NiCoFeV (Pmmm, #47), in the unit cell of VFeCoAg by DFT-PBEsol (remark: doubtful) -> mean distance to the nearest neighbour 2.544 Å, mean distance from the Ni site to its 12 nearest neighbours 2.600 Å
Y4SiPTe2 (Imma, #74) by DFT (r2SCAN) -> density 5.186 g/cm³, mean distance to the nearest neighbour 2.919 Å, lattice constant a 8.418 Å, lattice constant b 11.97 Å, lattice constant c 8.511 Å, mean distance from the Si site to its 6 nearest neighbours 2.854 Å
NaTlAu2I4 (I222) by hybrid DFT (HSE06) -> energy of formation -0.66 eV per atom
Chevrel-phase Mo3S4, [11-20]–[0001] shear strain: +4.5% by hybrid DFT (HSE06) -> calculated band gap 0.00 eV [measured: unstrained Mo3S4 (Mo6PbS8 type, R-3): band gap 0 eV (a metal, no gap)]
K2HgF6 (Fm-3m) by PET-MAD-S 1.6 (machine-learned potential) -> lowest optical phonon at the zone centre (negative if imaginary) 41.97 cm⁻¹
HgPb4STe4 (I4mm, #107) by hybrid DFT (HSE06) -> calculated band gap 0.00 eV
WAs (P4/nmm), on the lattice of WSi by MACE-MPA-0 (machine-learned potential) -> elastic constant C44 189.8 GPa, Poisson's ratio (Hill average) 0.321, longitudinal speed of sound in a polycrystal 6.905 km/s, transverse speed of sound in a polycrystal 3.546 km/s, elastic Debye temperature 488.3 K
Al2IrMn2B2 (Cmmm, #65) by DFT (r2SCAN) -> net moment 0.47 μB per atom
Pt7ZrCa2P3 (I-4m2, #119) by DFT-PBEsol -> volume 16.9 Å³ per atom
In2LiSe3I (Cm, #8) by HSE12s -> calculated band gap 2.32 eV
In4Ga3As4Sb3 (R3m, #160), at a pressure of 6 GPa by DFT (r2SCAN) -> volume 26.3 Å³ per atom
iron diboride (FeB2) (Pmmn, #59) by PBEsol+DMFT -> largest lasting moment of a d shell in the paramagnet 0.125 μB, largest instantaneous moment of a d shell 1.677 μB, mass enhancement of the quasiparticles 1.249
ZrSiS4 (I41/amd), at 2 GPa by PET-OMat-S (machine-learned potential) -> volume 21.1 Å³ per atom
Ga2Se2Te (I41md), -0.5% biaxial strain in the (100) plane by MS-PBEl -> volume 30.0 Å³ per atom [measured: unstrained Ga2Se2Te (I41md): volume 28.26 Å³/atom (diffraction)]
MnBPb (P21/m), spins up-up-down-down by DFT (r2SCAN) (remark: doubtful) -> energy relative to the parallel start 66.39 meV per Mn atom
CoFeHfSi (P4222, #93) by PET-OMat-S (machine-learned potential) -> elastic constant C44 78.64 GPa, Poisson's ratio (Hill average) 0.391
C14H12F12I2N2 (P-1, #2), at a pressure of 4 GPa by r²SCAN+D3(BJ) (remark: doubtful) -> hole mass (harmonic mean over directions) 3.427 m_e
In2Rh (Fm-3m, #225) by OFR2 -> energy of formation -0.35 eV per atom
Co6TiSi5 (Cmmm, #65), at a pressure of 6 GPa by HISS -> calculated band gap 0.00 eV
ScNaV2O7 (C2) by PET-OMat-S+D3(BJ) (machine-learned potential) -> lowest optical phonon at the zone centre (negative if imaginary) 15.41 cm⁻¹
A15 CoV3 by HSE03 (remark: doubtful: the average over energy may be far from the value at the Fermi level itself, and can even change the other way) -> density of states within about 0.2 eV of the Fermi level 0.401 states/eV per atom
AuMnAgAsTe4 (I-4, #82) by DFT-PBEsol -> net moment 0.50 μB per atom
tantalum mononitride (TaN) (P63mc, #186) by DFT-PBEsol -> energy of formation -0.91 eV per atom [measured: TaN (hexagonal): formation enthalpy -251 kJ/mol (298 K)]
MnSn2Se3S3 (Cm, #8), +1.5% (001) biaxial strain by PBEsol+DMFT -> largest lasting moment of a d shell in the paramagnet 3.441 μB, largest instantaneous moment of a d shell 3.644 μB
Ag2BeGeS4 (I-42m, #121) by vdW-DF3-opt2 -> calculated smallest direct gap 0.580 eV
In2Mg3O6 (R3m, #160) by hybrid DFT (HSE06) -> energy of formation -2.15 eV per atom
Th3P4-type Sm3S4, in the unit cell of La3S4 by HISS -> largest spin moment on one atom 5.270 μB
Pt2Ge3 (P-3m1, #164) by PBEsol+SOC -> calculated band gap 0.00 eV
1T-Gd2CCl2 by rVV10 -> volume 22.8 Å³ per atom [measured: volume 23.20 Å³/atom (diffraction)]
2H-molybdenum(IV) telluride (P63/mmc, #194), [11-20]–[0001] shear strain: +1.5% by hybrid DFT (HSE06) -> calculated band gap 1.17 eV [measured: unstrained MoTe2 (2H hexagonal, P63/mmc): band gap 0.83 eV]
Mg2RuH6 (Fm-3m), at 3 GPa by hybrid DFT (HSE06) -> lattice constant a 6.504 Å, density 3.760 g/cm³, mean distance to the nearest neighbour 1.805 Å, shortest distance from Mg to its first shell of neighbours 2.300 Å, longest distance from Mg to its first shell of neighbours 2.300 Å, change in volume -3.299 %
InGaTeS (R3m), Cm order with 100% unlike pairs by rev-vdW-DF2 -> energy of formation -0.44 eV per atom